DFT results

crystal; space group; observed; method; remark; volume per atom [Å³ per atom]
hexagonal La2O3; P-3m1; La2O3 (Ia-3): volume = 18.62 Å³/atom (diffraction); r2SCAN; -; 16.4
Ti₄AgZn; P4/mmm; -; PBEsol; -; 16.1
LiInI4O12; P-1; -; rVV10; -; 15.3
Nb₄Co₄Si₃Ge; P4̄3m; -; HSE06; -; 14.5
Ti2TaCo3; P4/mmm; -; EAM (force field); doubtful: it relaxed to a cell whose proportions differ from the given one's by over 8%; 14.1
NiPSe3; R-3; -; rev-vdW-DF2; not the ground state; 20.6
Hf₂ZrSnSe₈; C2/m; -; r2SCAN+rVV10; -; 26.2
Y₁₀CdAg; I4/mmm; -; HSE06; -; 31.2
TaNi3; P63/mmc; TaNi3 (Pmmn): volume = 12.34 Å³/atom (diffraction); EAM (force field); -; 11.9
Ga₂Al₂TeSe₅; P1; -; r2SCAN; -; 26.2
Ca₃N₂; P3̄m1; -; HSE06; -; 17.2
TiNb₂As; I4̄; -; SevenNet-l3i5 (machine-learned potential); -; 17.3
Cs₇RbAs₂I₂; Pm; -; r2SCAN; -; 58.3
ThPo₂Br₂; C2/m; -; PET-MAD-S 1.6 (machine-learned potential); -; 36.4
RhPd; P3m1; -; PBEsol; -; 14.0
MgNiSi; Pnma; -; PET-OMat-S (machine-learned potential); -; 14.3
TaNb3Se3S3; Pm; -; PET-OMat-S (machine-learned potential); -; 19.6
CaMg₂Zn₉; C2/m; -; PET-MAD-S 1.6 (machine-learned potential); -; 16.5
Ba₂SrCaTe₄; P2/m; -; MACE-MPA-0 (machine-learned potential); -; 39.6
BaAg₂SiSe₂Te₂; Fmm2; -; MACE-MPA-0 (machine-learned potential); -; 30.0
Be2MgZnGe4N8; Pm; -; PBEsol; -; 10.4
YRuPbSi; P2₁/m; -; r2SCAN; -; 20.9
Ga5NP4; I-4; -; r2SCAN; -; 18.1
PdCuAl₂; Fm3̄m; -; EAM (force field); -; 15.1
ScZr4Ru5; P4/mmm; -; PBEsol; -; 16.7
Sr₂CuO₂ClBr; I4mm; -; MACE-MPA-0 (machine-learned potential); -; 19.9
TiV₂Mo; Fm3̄m; -; PET-MAD-S 1.6 (machine-learned potential); -; 14.7
CaIrNiP₂; I4̄m2; -; PET-OMat-S (machine-learned potential); -; 15.4
HfPd₅Cu₂; I4/mmm; -; PBEsol; -; 14.3
Li2IrBr5Cl; P1; -; optPBE-vdW; -; 24.8
HfZr₃Al₂; P3̄m1; -; PBEsol; -; 19.8
Nb₂Ni; P4/nmm; -; vdW-DF3-opt2; -; 15.4